Simulation summary

1. thallium antimony telluride (TlSbTe₂) in R3̄m, #166: r2SCAN+rVV10 volume per atom 33.3 Å³/atom [experimental value: volume = 32.93 Å³/atom (diffraction)]
2. TlVCl₃ in Pnma, #62: r2SCAN+U+rVV10 largest atom-resolved magnetic moment 2.42 μ_B, magnetization 0.00 T, energy advantage of parallel spin alignment over the best alternative arrangement -110 meV per magnetic atom
3. Cs₃TlIn₂ in C2/m, #12: PBE ΔEf -0.13 eV per atom
4. BaLaMnO₄ in I4mm, #107: r2SCAN+U+rVV10 ΔEf -2.99 eV per atom
5. Ni20B6As3 in Fm-3m: r2SCAN volume per atom 9.8 Å³/atom
6. SmCd₃ in P6₃/mmc, #194: PBEsol volume per atom 23.4 Å³/atom
7. CuC₃Te in P3̄m1, #164: r2SCAN+rVV10 ΔEf 0.03 eV per atom
8. BeB₂O₄ in R3c, #161: a learned potential, which relaxed it where DFT didn't MLIP-optimized volume 9.35 Å³/atom, formation energy (MLIP relaxation, no DFT) -2.765 eV per atom, energy above hull after MLIP-only relaxation 65 meV/atom
9. BaCuCrS₃ in Cmcm, #63: r2SCAN mean linear thermal expansion coefficient at room temperature within the full quasi-harmonic approximation (r2SCAN) 16.2 ppm/°C, degree of cancellation of the positive CTE contribution by negative thermal expansion (NTE) modes at room temperature, calculated with r2SCAN 0.0 %
10. Na₂Tl₄PbBi in I4/mmm, #139: PBEsol ΔEf -0.11 eV per atom
11. stannous chloride (SnCl₂) in P2₁/c, #14: r2SCAN+rVV10 calculated minimum direct band gap 3.06 eV [experimental value: SnCl2 (Pnma): band gap = 3.9 eV]
12. Co₂O₂(OH)₂·H₂O in P1, #1, spin-restricted: r2SCAN+rVV10 ΔEf -1.16 eV per atom